compound, symmetry, system, theory, remark, result, observed
trigonal TaPt4Se8Te2, P3m1, -, PET-OMat-S (machine-learned potential), doubtful: it includes the strain energy of another functional's geometry, formation energy -0.40 eV/atom, -
monoclinic Rb2PbCl4, C2/m, -, GGA-PBEsol, -, elastic Debye temperature 135.6 K, -
ramsdellite titanium dioxide, -, uniaxial strain ε = +1.5% along [010], GGA-PBEsol, -, volume 11.4 Å³/atom, unstrained TiO2 (Pnma): volume 11.43 Å³/atom (diffraction)
tetragonal MoCrW, P-4m2, -, rMGGAC, -, density of states within about 0.4 eV of the Fermi level 1.126 states/eV per atom, -